Calculated properties

formula; symmetry; system; theory; remark; result; lab value
B1 LaTe; -; -; PBEsol; -; average volume per atom 32.6 Å³/atom; volume 33.22 Å³/atom (diffraction)
Cd3Hg3Se2STe3; No. 8; neutral Te-on-Hg antisite defect (site 2 of 2), 36-atom cell, μi = μi(pure element); PBE+D4; doubtful: it includes the strain energy of another functional's geometry; formation enthalpy 1.78 eV; -
Ga4C3; R-3m; (11-20) surface, 8.4 Å film; PBEsol; -; computed VBM–CBM gap 0.39 eV; -
Ba2MgInSi2 (barium magnesium indium silicide); No. 25; -; PBEsol; -; "cell length a 4.553 Å; b lattice parameter 4.936 Å; unit cell dimension c 7.897 Å; volumetric mass density 4.397 g cm⁻³; average nearest-neighbor distance 2.941 Å; avg. distance from Si to its 3 NNs 2.631 Å"; -
α-quartz GeO2; P3121; (0001) surface, 5.6 Å film; HSE06; -; electron affinity 5.47 eV; -
ordered Cd0.5Hg0.5Se0.5Te0.5; No. 156; In substitutional on Cd, 1-in-9 replacement; r2SCAN; -; energy of substitution 0.23 eV; -
Ti4InC2Sb; P-6m2; (11-20) surface, 6.4 Å film; LDA; -; work function 3.99 eV; -
GeSiCSn(11-20) surface; No. 156; thickness t = 7.4 Å; PBE; -; computed VBM–CBM gap 0.33 eV; -
SiP; No. 12; atomically thin sheet, 3-layer slab; HSE06@PBE; -; computed minimum direct energy gap 1.857 eV; bulk SiP (Cmc21): band gap 1.71 eV
ordered Mg0.5Zn0.5O; No. 156; -; HSEsol; -; computed VBM–CBM gap 3.41 eV; Mg0.5Zn0.5O (alloy): band gap 4.5 eV (film)
TiNbCN; No. 123; neutral N-on-C antisite defect, 32-atom cell, μi = μi(pure element); r2SCAN; doubtful; formation enthalpy -1.31 eV; -
α-PtO2; No. 164; atomically thin sheet, 1-layer slab; HSE06@PBE; -; computed VBM–CBM gap 3.22 eV; PtO2 (P-3m1): band gap 1.3 eV (film, optical)
C; No. 166; atomically thin sheet, 1-layer slab; r2SCAN; -; work function 4.30 eV; C (P63/mmc): work function 4.8 eV (film, 7 layers, Kelvin probe force microscopy in ultra-high vacuum)
SrAlGe; P-6m2; (11-20) surface, 10.7 Å film; SevenNet-l3i5 (machine-learned potential); -; surface energy 0.63 J m-2; -
Al2InGaP4; P-42m; -; PBE+D3; -; "highest Γ-point phonon frequency of the simulation cell 426.2 cm⁻¹; ΔE_mix vs. P-43m In3GaP4 and P-43m Al3GaP4 8.965 meV per atom"; -
MoReS3Se; No. 31; -; PBE+D3(BJ); -; "cell length a 3.146 Å; b lattice parameter 5.453 Å; unit cell dimension c 12.32 Å; volumetric mass density 7.186 g cm⁻³; average nearest-neighbor distance 2.407 Å; mean interlayer d-spacing 6.159 Å"; -
Al2GeSiO7; Cm; (010) surface, 3.9 Å film; r2SCAN; -; surface energy 2.38 J m-2; -
TaNb2C3 (tantalum niobium carbide); No. 164; (10-10) facet, thickness t = 11.0 Å; rVV10; doubtful: it includes the strain energy of another functional's geometry; surface energy 3.23 J m-2; -
In2AlP3 (indium aluminum phosphide); No. 156; (11-20) facet, thickness t = 6.2 Å; PBE; -; surface energy 0.69 J m-2; -
ordered Ga0.5Al0.5Sb(11-20) surface; No. 160; thickness t = 6.6 Å; PBEsol+D3; -; electron affinity 4.61 eV; -
HfMoN2 (hafnium molybdenum nitride); No. 187; (11-20) facet, thickness t = 7.2 Å; AM05; -; work function 2.94 eV; -
ordered Al0.125In0.625Ga0.25Te0.375Se0.625; No. 6; -; MACE-MPA-0+D3(BJ) (machine-learned potential); -; heat of formation -0.42 eV/atom; -
Si4C3Ge; No. 38; As substitutional on Ge, 1-in-4 replacement; r2SCAN; -; energy of substitution -0.66 eV; -
ordered Si1.5Ge0.5C(100) surface; No. 44; thickness t = 8.0 Å; r2SCAN; -; computed VBM–CBM gap 0.37 eV; -
hexagonal TaSi2(0001) surface; -; thickness t = 6.6 Å; PBE; -; work function 4.20 eV; TaSi2 (P6422): work function 4.75 eV
ε-FeSi(001) surface; -; thickness t = 20.0 Å; AM05; doubtful; work function 4.44 eV; -
ordered GeS0.4Te0.6; No. 8; -; PET-MAD-S 1.6 (machine-learned potential); -; frequency of the lowest Γ-point optical mode (negative values denote imaginary frequencies) 39.58 cm⁻¹; -
TiRuO4 (titanium ruthenium oxide); No. 65; (100) facet, thickness t = 6.4 Å; SevenNet-l3i5 (machine-learned potential); -; surface energy 0.80 J m-2; -
Cd12S9Te2Se; No. 157; -; PBEsol; -; ΔE_mix vs. P3m1 Cd4S3Se and P3m1 Cd4S3Te -0.191 meV per atom; -
TiO2 (titanium oxide); No. 152; F substitutional on O, 1-in-18 replacement; PBE+U; -; "net spin magnetisation per cell 1 Bohr magnetons; largest single-site spin moment (m_max) 0.369 Bohr magnetons"; -
ordered SnS1.25Se0.75; No. 156; -; PBE+D3(BJ); -; heat of formation -0.46 eV/atom; -
In4Se3S; Cm; sheet, 2 layers; PBE+D3(BJ); -; computed minimum direct energy gap 1.169 eV; -